Calculated properties

| Formula | Symmetry | System | Functional | Remark | Result | observed |
|---|---|---|---|---|---|---|
| Au1 Ga1 Se2 | C2/m | - | PBE | - | mean Se-site bond distance (CN = 5) 2.713 Å | - |
| ordered Al0.75Ga0.25P | Cm | - | PBEsol | - | static k value 11.1 | - |
| Fe2 Ir1 Pd1 | P4/mmm | +1.6% equibiaxial strain in (001), other strain components zero | PBE | doubtful | energy difference ΔE with respect to the unstrained lattice 8.486 meV atom⁻¹ | - |
| N1 Ta2 | I4_1/amd | - | PBEsol | - | mean atomic volume 13.0 Å3/atom | - |
| Mn1 Se2 | Fd-3m | - | PBE | - | net magnetic moment μ 0.97 Bohr magnetons per atom | Mn1 Se2 (P-3m1): saturation moment per atom = 1.3 μB (monolayer, film, approximate, MBE-grown on GaSe-seeded GaAs) |
| ZrSiTe | P4/nmm | -2% uniaxial strain along [110] | PBE+D3(BJ) | without LO-TO splitting | maximum zone-center phonon frequency (no LO-TO splitting) 342 cm-1 | - |
| SnSiN2O | Cc | - | HSE06+D3(BJ)-ATM | - | calculated minimum direct energy gap 3.896 eV | - |
| Hg2 Sr1 Tl1 | Fm-3m | - | PET-OMAD-S (machine-learned potential) | - | lowest zone-centre optic mode frequency (negative when imaginary) 59.58 cm-1 | - |
| ordered Sc0.5In0.5N | R-3m | - | PBEsol | without LO-TO splitting | maximum zone-center phonon frequency (no LO-TO splitting) 580 cm-1 | - |
| Be2 C1 Ca1 S1 | P3m1 | - | PBEsol+D3(BJ) | doubtful; without LO-TO splitting | maximum zone-center phonon frequency (no LO-TO splitting) 852 cm-1 | - |
| α-GeTe | - | - | PET-OMat-S (machine-learned potential) | - | Voigt–Reuss–Hill shear modulus 19.42 GPa; Young's modulus (Voigt–Reuss–Hill average) 47.71 GPa; second-order elastic constant C11 71.47 GPa; second-order elastic constant C12 20.04 GPa; second-order elastic constant C13 18.89 GPa; second-order elastic constant C33 29.57 GPa | shear modulus = 23.4 GPa (ultrasonic pulse-echo time of flight), Young's modulus = 58.5 GPa (rhombohedral, ceramic, 300 K, derived from ultrasonic sound velocities) |
| ZrTi9Ge6 | Amm2 | - | PW91 | - | average DOS within approximately ±0.4 eV of the Fermi level 0.717 states/eV per atom | - |
| Co1 F9 K3 Ni2 | C2/m | - | PBE+U | - | mean atomic volume 13.7 Å3/atom | - |
| Cs1 F4 H2 K1 | I422 | +2.4% isotropic strain within the (001) plane | HSE06@PBE | - | calculated minimum direct energy gap 8.651 eV | - |
| Al1 As1 Au1 I1 | R3m | -0.8% isotropic strain within the (0001) plane | PBE | - | calculated minimum direct energy gap 0.860 eV | - |
| ordered Sc0.5Al0.5N | P2/m | - | PET-OMAD-S (machine-learned potential) | - | mean atomic volume 9.8 Å3/atom | - |